Computed values

DFT-LDA run on Nb4Mn [I4/m], on the lattice of V4Mn finished: theoretical band gap = 0.0 eV
DFT (PBEsol) run on ordered In0.5Al0.5Sb [R3m, no. 160], under biaxial strain of +2% in the (0001) plane, other dimensions fixed finished: theoretical band gap = 0.2 eV
HSE06 hybrid DFT run on GaIn2B2N5 [Cm, no. 8] finished: theoretical band gap = 2.2 eV
HSE06 hybrid DFT run on ordered Hf2Fe2AuRhAl0.5In1.5 [Fmm2, no. 42] finished: theoretical band gap = 0.0 eV
TASK run on Ge2SiN4 [I-42d, no. 122], -2% axial strain in the [001] direction finished: theoretical band gap = 4.0 eV
HSE06 hybrid DFT run on AuInSe2 [R-3m] finished: theoretical band gap = 0.8 eV
HSE06 hybrid DFT run on ordered MgZr0.75Ti0.25O3 [P4/mmm, no. 123], at 2 gigapascals finished: theoretical band gap = 1.5 eV
evGW@r2SCAN run on AuYOS [Cmme, no. 67], biaxially strained by -1% in the (001) plane finished: theoretical band gap = 0.9 eV
DFT (PBEsol) run on Y4Si5Ge [C2/m], -1% uniaxial strain along [001] finished: theoretical band gap = 0.0 eV
HSE06 hybrid DFT run on ordered TiIn0.8Al0.2 [P4/mmm, no. 123] finished: theoretical band gap = 0.0 eV
evGW0@r2SCAN run on HfBa2OS3 [Immm, no. 71], biaxially strained by +0.5% in the (001) plane finished: theoretical band gap = 3.2 eV
DFT (PBEsol) run on SnHg2Pb2Se5 [R3m, no. 160] finished: theoretical band gap = 0.0 eV
mBEEF run on Al3MnY3SiGe [P-6, no. 174], ferromagnetically ordered finished: theoretical band gap = 0.0 eV
revTPSS run on CuCo4Ti [F-43m, no. 216] (remark: doubtful) finished: theoretical band gap = 0.0 eV
r2SCAN-L run on Ga2Al2NAs3 [P3m1, no. 156] finished: theoretical band gap = 0.0 eV
HSE06+D3 run on BrI [Cmcm, no. 63], biaxially strained by -2% in the (001) plane finished: theoretical band gap = 2.2 eV
r2SCAN0 run on Sc2Se2Te [Immm], +0.5% biaxial strain in the (001) plane finished: theoretical band gap = 2.4 eV
HSE06 hybrid DFT run on NiPdF6 [R-3, no. 148], up-up-down-down spin configuration finished: theoretical band gap = 2.9 eV
v2-sregTM run on PbSnZnSe3 [I4mm] finished: theoretical band gap = 0.0 eV
DFT (PBEsol) run on BaPdGa6 [P4/mmm], +2% biaxial strain in the (001) plane, other dimensions held finished: theoretical band gap = 0.0 eV
rVV10 run on C2MgN2Se2 [P21/c, no. 14], at 3 gigapascals finished: theoretical band gap = 2.6 eV
HSE06+D3 run on MgIn2Se4 [P-42m] finished: theoretical band gap = 2.1 eV
r2SCAN+rVV10 run on Sn3O4 [Pbam, no. 55] finished: theoretical band gap = 1.2 eV; vs expt.: Sn3O4 (phase not stated): optical gap = 2.73 eV (microwave-hydrothermal flower-like microspheres)
HSE06 hybrid DFT run on Fe2Pb3O4Cl2 [I4/mmm, no. 139] finished: theoretical band gap = 0.0 eV
GW (G0W0 from HSE06) run on CoTeCl [C2/m, no. 12] finished: theoretical band gap = 2.0 eV
evGW0@r2SCAN run on Cs3H2F [P-3m1, no. 164] finished: theoretical band gap = 5.5 eV
HSE06 hybrid DFT run on IrF4 [Fdd2, no. 43], at 2.5 gigapascals finished: theoretical band gap = 1.7 eV
PBEsol+SOC run on Co5PdGe3 [Amm2] finished: theoretical band gap = 0.0 eV
mTASK run on WS2 [P-6m2, no. 187], at 3 gigapascals finished: theoretical band gap = 1.8 eV; vs expt.: WS2 (P-6m2): optical gap = 2.0 eV (film, 1 layer, photoluminescence)
GW (G0W0 from HSE06) run on monoclinic Y2O3 [C2/m, no. 12], biaxially strained by +4.5% in the (010) plane finished: theoretical band gap = 5.9 eV; vs expt.: unstrained Y2O3 (Ia-3): optical gap = 5.61 eV (polycrystal, Tauc analysis of the UV absorption edge)
RS-DDH run on Sr3Sc2O6 [I4/mmm] finished: theoretical band gap = 4.7 eV
DFT-LDA run on MnPbLi2Cl6 [P-1, no. 2], FM configuration finished: theoretical band gap = 1.4 eV